compound	space group	case	method	result	observed
Ta2Co	I4/mcm	-	LAK	volume per atom 16.0 Å^3/atom	volume = 15.49 Å³/atom (diffraction)
K4PdPtS4	Cm	-	PET-OMAD-S (machine-learned potential)	shear modulus (VRH average) 14.62 GPa; Hill-averaged Young's modulus 38.54 GPa; highest Γ-point phonon frequency of the simulation cell 343.6 cm^-1; E_mix (ref. K2PtS2 and K2PdS2, both Cmc21) -0.363 meV per atom; ν_H 0.318; polycrystalline longitudinal elastic wave velocity v_l 3.701 km/s	-
Mo2C	P-31m	-	DFT-PBEsol	300 K lattice-scattering resistivity in the basal plane 40.03 uOhm cm; phonon contribution to the c-axis resistivity at 300 K 43.22 uOhm cm; EPC constant λ 0.851; electron mean free path at 300 K 2.642 nm	Mo2C (Pbcn): electron–phonon coupling constant = 0.51 (polycrystal, by McMillan's formula, inverted McMillan formula); Mo2C (hexagonal, P63/mmc): resistivity = 71 μΩ cm, resistivity = 41 μΩ cm (single crystal, along c, approximate, annealed at 2200 C for 4 h)
Hf2Nb2CN3	P-3m1	-	DFT (r2SCAN)	DOS within ~0.2 eV of E_F 0.297 states/eV per atom	-
Mo3Ir	Pm-3n	+2% uniaxial strain along [111], other dimensions held	DFT (r2SCAN)	DOS within ~0.2 eV of E_F 1.069 states/eV per atom; E_strain 7.932 meV per atom; uniaxial stress (tension positive) 8.038 GPa	-
SrCa2LaNi	P4/mmm	-0.75% biaxial strain in the (100) plane	MS1	volume per atom 36.6 Å^3/atom	-
Ti2HfZn	I4/mmm	on the lattice of Ti2NbZn	DFT (r2SCAN)	DOS within ~0.2 eV of E_F 0.775 states/eV per atom; mean magnitude of the group velocity on the Fermi surface 2.395 10⁵ m/s; polarization-averaged intraband plasma energy 2.717 eV; ħω_p,ab 2.722 eV; intraband plasma frequency ω_p (E ∥ c) 2.707 eV; bulk resistivity × MFP, directional mean 22.88 10⁻¹⁶ Ω m²	-
TiGeO4	I-4m2	-	rigid-ion Morse (force field)	minimum optical phonon frequency ω_min at the Γ point (imaginary modes negative) 249.8 cm^-1	-